First-principles data

compound	space group	expt.	functional	volume [Å³/atom]
α-V2O5	Pmmn	volume = 12.91 Å³/atom (diffraction)	r2SCAN meta-GGA	12.6
Al2Zr2O7	C2/m	-	PET-OMat-S+D3(BJ) (machine-learned potential)	12.7